HSE06 predicts that RbSbS₂ (P1̄) has a theoretical E_gap of 2.77 eV.

r²SCAN+rVV10 predicts that the hafnium vanadium tin sulfide HfVSnS₆ (Cm) has a mean atomic volume of 21.3 Å³/atom.

Experimentally, LiCaSi2 (Pnma) has a = 7.98, b = 3.8, c = 10.69 Å (diffraction, on the paper's own axes). r2SCAN gives the lithium calcium silicide LiCaSi₂ (Pnma) a lattice constant a of 7.953 Å, a cell length b of 3.799 Å and a lattice constant c of 10.65 Å.

LDA gives neutral antisite Nb on the Al sublattice (Nb_{Al}) (site 1 of 6) in Ta-Nb-Ni-Al compound Ta₂NbNi₃Al₆ (Cm) (supercell size: 36 atoms, reference: pure elements) (remark: doubtful: it includes the strain energy of another functional's geometry) an energy of formation of 0.01 eV.

r2SCAN predicts that a (100)-oriented surface of cadmium mercury zinc selenide CdHgZn₃Se₅ (Imm2) (4.1 Å thick) has an electron affinity of 3.60 eV.

PBEsol predicts that a substitutional Ag impurity at the Cu site (Ag_{Cu}) in Hf-Cu compound HfCu₂ (P6/mmm) (1 of 24 replaced) has a DOS within ~0.4 eV of E_F of 0.534 states/eV per atom.

PBEsol gives the (010) surface of Sc6Ge2PTe3 (C2/m) (17.7 Å film) a WF of 4.04 eV.

MACE-MPA-0 (machine-learned potential) predicts that a neutral Au monovacancy (V_{Au}) (site 2 of 5) in Au-Ag-Zn compound Au₁₂AgZn₃ (P4/mmm) (supercell size: 32 atoms, reference: pure elements) has an energy of formation of 0.44 eV.

PET-OMat-S (machine-learned potential) gives a (101̄0)-oriented surface of molybdenum vanadium carbide MoVC₂ (P3̄m1) (7.4 Å thick) an E_surf of 2.02 J m⁻².

PBEsol predicts that a substitutional Al impurity at the Ga site (Al_{Ga}) (6-fold site) in Y-Cu-Ga compound Y₃Cu₂Ga₉ (C2/m) (1 of 18 replaced) has a substitution energy E_sub of 0.03 eV.

vdW-DF-cx predicts that a (112̄0)-oriented surface of lead cadmium tin telluride Pb₂CdSnTe₄ (R3m) (11.2 Å thick) has a theoretical E_gap of 0.69 eV.

HSE06 predicts that InPbClI2 (Cmcm) has a theoretical E_gap of 2.76 eV.

HSE06 predicts that a (100)-oriented surface of magnesium titanate (MgTiO₃) (P1̄) (20.1 Å thick) has a valence band maximum below the vacuum level of 6.54 eV.

PBEsol predicts that the (110) surface of SrRh2SiGe (P4/nmm) (6.3 Å film) has a DOS within ~0.2 eV of E_F of 0.604 states/eV per atom.

r2SCAN predicts that a neutral O monovacancy (V_{O}) (site 1 of 2) in platinum nickel silver oxide PtNi₂Ag₃O₆ (C2/m) (supercell size: 36 atoms, reference: pure elements) has an energy of formation of 2.46 eV.

HSE06 gives a B substitutional on Cu in wurtz-stannite MgCu2SiSe4 (site fraction 1/8) a theoretical max. energy gap near E_F of 1.964 eV and a theoretical energy of the lowest unoccupied state relative to the highest occupied state of 1.964 eV.

HSE06 predicts that a (100)-oriented surface of Pd-Au-Ga compound Pd₂AuGa₂ (P4/mbm) (7.1 Å thick) (remark: doubtful: it includes the strain energy of another functional's geometry) has an E_surf of 1.43 J m⁻².

HISS predicts that a (100)-oriented surface of Ti-Pt-Zn compound Ti₅PtZn₂ (I4/mmm) (9.5 Å thick) (remark: doubtful: it includes the strain energy of another functional's geometry) has an E_surf of 1.94 J m⁻².

B1WC gives a substitutional Sb impurity at the Bi site (Sb_{Bi}) in barium silver bismuth selenide BaAgBiSe₃ (P2₁/m) (1 of 4 replaced) a theoretical max. energy gap near E_F of 1.557 eV and a theoretical energy of the lowest unoccupied state relative to the highest occupied state of 1.557 eV.

r2SCAN predicts that a (101̄0)-oriented surface of Cr-Al compound Cr₂Al (P3̄m1) (14.1 Å thick) has an E_surf of 3.51 J m⁻².

HSE03 gives the strontium magnesium platinum silicide SrMg₂PtSi (I4mm) a DOS within ~0.4 eV of E_F of 0.347 states/eV per atom.

HISS+SOC gives a (112̄0)-oriented surface of magnesium beryllium zinc telluride MgBeZnTe₃ (P3m1) (8.5 Å thick) a theoretical E_gap of 3.10 eV.

rev-vdW-DF2 predicts that the (110) surface of CaMg2Ir (Cmcm) (11.7 Å film) (remark: doubtful) has a DOS within ~0.2 eV of E_F of 0.541 states/eV per atom.

r2SCAN predicts that a neutral Si monovacancy (V_{Si}) (site 3 of 9) in ordered Ge₀.₄₃₇₅Si₀.₅₆₂₅ (Cm) (48-atom host supercell) has an average outward displacement of the defect's nearest neighbors of -0.208 Å and a maximum atomic displacement in the host lattice of 0.334 Å.